{"compound": "CuMgO2", "space_group": "P-6m2", "method": "LDA", "D(E) averaged from about 0.2 eV below to about 0.2 eV above EF [states/eV per atom]": 0.380, "average Fermi velocity [10⁵ m/s]": 3.306, "degree of spin polarisation around EF [%]": 6.81}
{"compound": "SnSSe", "system": "2D slab, under an in-plane biaxial strain of +3%", "method": "PBE+D3", "remark": "doubtful", "E_vac − E_VBM [eV]": 6.41}
{"compound": "ThNa2F6", "space_group": "P-62m", "method": "LDA", "heat of formation [eV atom⁻¹]": -3.79}
{"compound": "RuPdSi", "space_group": "P-62m", "system": "+1% (0001) biaxial strain", "method": "PBEsol", "relative change in the (0001) interplanar spacing [%]": -1.455}
{"compound": "β′-ZnAg", "space_group": "Pm-3m", "method": "PBE", "volume per atom [Å3/atom]": 16.1, "expt.": "volume 15.72 Å³/atom (diffraction)"}
{"compound": "Ge3Si3C", "space_group": "Cm", "system": "-2% uniaxial deformation along [001]", "method": "PBEsol", "unit-cell parameter a [Å]": 12.37, "b [Å]": 3.703, "c [Å]": 10.95, "ρ [g cm⁻³]": 4.174, "mean nearest-neighbour (NN) spacing [Å]": 2.133, "smallest first-neighbour distance of silicon [Å]": 1.915}
{"compound": "Al4CaSrSi4", "space_group": "P2/m", "system": "-3% (001) biaxial strain", "method": "PBE", "unit-cell parameter a [Å]": 7.000, "b [Å]": 4.068, "c [Å]": 7.387, "ρ [g cm⁻³]": 2.747, "mean nearest-neighbour (NN) spacing [Å]": 2.585, "smallest first-neighbour distance of aluminum [Å]": 2.461}
{"compound": "zinc-blende InAs", "space_group": "F-43m", "system": "+1.8% shear strain between [001] and [110]", "method": "revPBE", "ΔE vs. the undeformed cell [meV per atom]": 0.913, "shear stress [GPa]": 0.560}